First-principles data

Calculations on ZnGeO3 [C2/m, No. 12] with DFT (PBE) yield a D_calc of 5.639 g/cc, an average nearest-neighbor distance of 1.874 Å, a length of lattice vector a of 12.51 Å, a cell length b of 3.036 Å, a unit-cell edge length c of 5.977 Å and an interaxial angle β in the conventional cell of 105.3 °.
Calculations on the (100) surface of HfTiGe2Si2 [C2, No. 5] (film thickness 6.5 Å) with DFT-LDA (remark: doubtful: it includes the strain energy of another functional's geometry) yield a surface formation energy of 1.9 J/m^2.
Calculations on Sb2Se25 [C2, No. 5] (two solute atoms far from each other) with DFT (PBEsol) yield a pair association energy (negative favors association) of -0.086 eV.
With DFT (PBEsol), we obtain for Y6FeCu3 [P-6] a total magnetic moment per atom of 0.0 Bohr magnetons per atom.
With DFT-LDA, we obtain for a neutral antimony-on-aluminum antisite (site 4 of 6) in Al2AsSb [P1, No. 1] (24 atoms per supercell, pure elements as reference) (remark: doubtful: it includes the strain energy of another functional's geometry) a ΔE_f of 1.9 eV.
With PET-OMAD-S (machine-learned potential), we obtain for the (10-10) surface of TaNbC2 [R-3m, No. 166] (film thickness 3.7 Å) a surface formation energy of 3.0 J/m^2.
With rev-vdW-DF2, we obtain for a sheet of GeSb2Te4 [R3m] (1 layer) an average nearest-neighbor distance of 2.981 Å, a vertical distance between the top and bottom atoms of 11.15 Å and a length of lattice vector a of 4.238 Å.
With HSE06@PBE, we obtain for the (100) surface of rutile HfO2 [P42/mnm] (9.6 Å film) a theoretical minimum direct band gap of 6.174 eV. In experiments on bulk HfO2 (monoclinic, P21/c), the smallest direct gap is 5.61 eV (powder, 300 K, diffuse reflectance).